Computed values

* Hf2SeS3 (P-3m1, #164): rev-vdW-DF2 calculated density 6.44 g/cm³, energy above the lowest-energy combination of other phases 2 meV atom⁻¹
* TiMgSeCl3 (P3m1, #156), double counting: following, kelvin: 600: PBEsol+DMFT at 600 K, paramagnetic DMFT gap in the paramagnetic phase 0.0 eV, m*/m_DFT from DMFT 1.8, Sommerfeld parameter γ per f.u. in dynamical mean-field theory (DMFT) 22.5 mJ/(mol K²), largest long-lived local moment along one axis in paramagnetic DMFT 0.7 Bohr magnetons, largest instantaneous local magnetic moment along one axis from DMFT 1.55 Bohr magnetons
* PbI2O6 (C2/c, #15): DFT (PBE) cell volume per atom 18 Å3/atom
* Cu2Li10BN5 (P-3m1, #164): DFT (r2SCAN) cell volume per atom 11 Å3/atom
* RuFeO3F2 (Cc, #9): DFT (r2SCAN) magnetization M 0.0 Bohr magnetons per atom
* Fe2BaNaO6 (C2/m, #12): DFT (r2SCAN) magnetization M 0.0 Bohr magnetons per atom
* vacancy-ordered double perovskite MoCs2Cl6: r²SCAN+U ΔEf -1.7 eV/atom; vs measured: formation enthalpy = -1512 kJ/mol (single crystal, 298 K)
* TiCrO4 (Pmn21, #31): DFT (r2SCAN) calculated density 4.57 g/cm³, energy above the lowest-energy combination of other phases 29 meV atom⁻¹, cohesive energy (E_coh) 5.98 eV/atom, density of states at the Fermi level 0.12 per eV per atom
* VCr2Ge (P42/mmc): DFT (r2SCAN) calculated density 7.42 g/cm³, energy above the lowest-energy combination of other phases 44 meV atom⁻¹, cohesive energy (E_coh) 4.02 eV/atom, density of states at the Fermi level 0.49 per eV per atom
* Ru4LaSrAs4 (C2/m, #12): DFT (PBEsol) ΔEf -0.7 eV/atom
* ZnGaCrO4 (Imma): r²SCAN+U ΔEf -2.2 eV/atom
* Pd4Hf3 (R-3, #148): DFT (r2SCAN) magnetization M 0.0 Bohr magnetons per atom
* CrF4 (P21/c, #14): r²SCAN+U largest atomic magnetic moment 1.59 Bohr magnetons, magnetisation μ0M 0.00 T, magnetic energy difference ΔE = E_other − EFM (lowest-energy other order) -2 meV per magnetic atom
* TaI3Br (C2/m, #12): r²SCAN+rVV10 cell volume per atom 35 Å3/atom
* Sn2PtMn5 (P4/mmm, #123): DFT (r2SCAN) ΔEf -0.2 eV/atom
* Li2SiF6 (P42/m, #84): DFT (r2SCAN) magnetization M 0.0 Bohr magnetons per atom
* beta-SbO2 (C2/c): r²SCAN+rVV10 cell volume per atom 13 Å3/atom; vs measured: volume = 12.66 Å³/atom (diffraction)
* CuAuI4 (C2/c): hybrid DFT (HSE06) calculated lowest direct bandgap 0.77 eV, calculated density 5.67 g/cm³, energy above the lowest-energy combination of other phases 14 meV atom⁻¹
* Cd3Pt15Gd2 (R-3m, #166): DFT (r2SCAN) calculated density 17.85 g/cm³, energy above the lowest-energy combination of other phases 49 meV atom⁻¹, cohesive energy (E_coh) 5.35 eV/atom, density of states at the Fermi level 0.99 per eV per atom
* Mo3Lu2O12 (C2/c, #15): DFT (r2SCAN) cell volume per atom 13 Å3/atom
* trirutile-type TiLi2F6: the RPA on the volume (on PBEsol's orbitals) RPA atomic volume 10.60 Å3/atom; vs measured: volume = 10.64 Å³/atom (diffraction)
* Ba4InSbTe4 (P3m1): r²SCAN+rVV10 calculated VBM–CBM gap 0.5 eV
* RhMnSi (Pnma, #62): DFT (PBE) calculated density 7.48 g/cm³, energy above the lowest-energy combination of other phases 27 meV atom⁻¹, cohesive energy (E_coh) 5.29 eV/atom, density of states at the Fermi level 0.54 per eV per atom
* SrCO3 (R3m, #160): hybrid DFT (HSE06) calculated VBM–CBM gap 6.3 eV